Simulation summary

| crystal | symmetry | case | functional | volume [Å³ per atom] | experimental value |
|---|---|---|---|---|---|
| B-type Sc2O3 | C2/m | at 6 GPa | DFT (r2SCAN) | 10.7 | Sc2O3 (Ia-3) at ambient pressure: volume 11.89 Å³/atom (296 K, diffraction) |